Calculated properties

(1 1 0) zinc-blende GaSb surface, film 10.8 angstroms in thickness / PET-MAD-S 1.6 (machine-learned potential) / E_surf 0.57 J/m2
Ta3W3C5 (space group Cm) / PBEsol / volume per atom 11.3 Å³ per atom
WGeSi, film, in (110) orientation,, slab thickness of about 14 Å / PBEsol / WF 4.45 eV
CdMgI4, two-dimensional crystal / revTPSS (remark: doubtful: it includes the strain energy of another functional's geometry) / enthalpy of mixing from the two-dimensional end members CdI2 and MgI2 of the same structure type 2.144 meV atom⁻¹
FeSb2, (010) film, about 13 Å thick, with Sn for the outermost Sb / r2SCAN (remark: doubtful) / WF 4.11 eV
Al3PAs2 (space group #156) / PBEsol / computed max. energy gap near EF 1.337 eV / computed ε(lowest unoccupied) − ε(highest occupied) 1.337 eV
(0 0 1) Zn2Sc surface (space group #141), film 17.7 angstroms in thickness / PET-OMat-S (machine-learned potential) / E_surf 0.86 J/m2
Co2CaAs2, film, in (101) orientation,, around 7 Å in thickness, indices relative to the ordered structure's axes / PBEsol / lattice parameter a 3.961 Å / lattice parameter b 10.85 Å / mean nearest-neighbour (NN) spacing 2.373 Å / thickness between the outermost atoms 6.468 Å
CrSiTe3 (space group #148), neutral Cr interstitial (Cr_i), 30-atom supercell / rVV10 / max. displacement of host atoms 0.129 Å
(0 1 0) CuAgS surface (space group #63), film 13.4 angstroms in thickness / HSE06 / computed VBM–CBM gap 1.26 eV [experiment: bulk CuAgS (room-temperature orthorhombic (beta), Cmc21): band gap = 0.9 eV (optical diffuse reflectance)]
MgLa6Al (space group P4/mmm), neutral La vacancy (next to 2 Al, 8 La and 2 Mg), 32-atom cell / vdW-DF-C09 / average DOS within approximately ±0.4 eV of the Fermi level 1.266 states/eV per atom
(10-10) δ-SnAu surface, film 18.8 angstroms in thickness / r2SCAN / E_surf 0.60 J/m2
Na2Se2S (space group Cmc21) / vdW-DF-cx / volume per atom 23.5 Å³ per atom
(10-10) wurtzite CdTe surface (space group #186), film 4.0 angstroms in thickness / HSE06@PBE / computed smallest valence-to-conduction band gap at the same k-point 2.370 eV [experiment: CdTe (P63mc): band gap = 1.47 eV (film, UV-Vis absorption)]
L12 PtPd3 / MACE-MPA-0 (machine-learned potential) / formation enthalpy -0.02 eV/atom
PtK2S2 (space group #12), Ga at the Pt position (Ga_Pt), 1 of 7 replaced / LDA / lattice parameter a 7.778 Å / lattice parameter b 9.187 Å / c-axis lattice parameter 3.583 Å / average of the 4 shortest interatomic distances from the doping site 2.344 Å / volume change per atom 0.762 %
(0 1 0) PdPtGeSi surface (space group #11), film 5.4 angstroms in thickness / PET-MAD-S 1.6 (machine-learned potential) / E_surf 1.34 J/m2
In3PAs2 (space group Pmm2) / r2SCAN+D3(BJ) / formation enthalpy -0.36 eV/atom
TiHfS4 (space group #7) / PBE / volume per atom 18.8 Å³ per atom
(0 1 0) AlScLuN3 surface (space group #44), film 9.0 angstroms in thickness / r2SCAN / E_surf 1.08 J/m2
(10-10) Ni2Co3Ir surface (space group #164), film 4.4 angstroms in thickness / PBEsol / mean nearest-neighbour (NN) spacing 2.362 Å / slab thickness d between the centres of the outermost atoms 3.276 Å / minimum atomic pair distance r_min 2.315 Å
GaAl4As3Sb2 (space group R3m), (11-20) surface, 6.2 Å film / HSE06 / electron affinity χ 4.75 eV
Hf2SSe2Te (space group #6), two-dimensional crystal, 2L / LDA / E_vac − E_VBM 5.18 eV
(0 0 1) epsilon-CoSi surface, film 17.7 angstroms in thickness / PBE / mean nearest-neighbour (NN) spacing 2.321 Å / slab thickness d between the centres of the outermost atoms 16.27 Å / minimum atomic pair distance r_min 2.295 Å
(1 1 0) CoVSi surface (space group #216), film 3.8 angstroms in thickness / PBEsol / WF 4.20 eV
(11-20) Ta2HfO6 surface (space group #164), film 3.6 angstroms in thickness / PBE (remark: doubtful: it includes the strain energy of another functional's geometry) / E_surf 0.58 J/m2
(0 1 0) ZnMgO2 surface (space group #12), film 7.6 angstroms in thickness / PBE / E_vac − E_VBM 4.83 eV
2H-SnS2 (space group P-3m1), sheet, 2 layers / PBE+D3 / cleaving energy 0.34 J/m2
(11-20) Cd2SeTe surface (space group #156), film 6.8 angstroms in thickness / WC / E_vac − E_VBM 5.44 eV
(11-20) GaInNAs surface (space group #156), film 5.6 angstroms in thickness / PBE / electron affinity χ 4.55 eV
NbHfCN (space group #160) / rev-vdW-DF2 / average DOS within approximately ±0.4 eV of the Fermi level 0.327 states/eV per atom
(1 0 0) Al3As2Sb surface (space group #44), film 6.2 angstroms in thickness / HSE06@PBE / computed smallest valence-to-conduction band gap at the same k-point 0.956 eV